DFT results

brookite (TiO2), biaxially strained by -1.5% in the (001) plane; GFN1-xTB (tight binding); V/N 9.4 Å^3/atom [measured: unstrained TiO2 (Pbca): volume = 10.72 Å³/atom (diffraction)]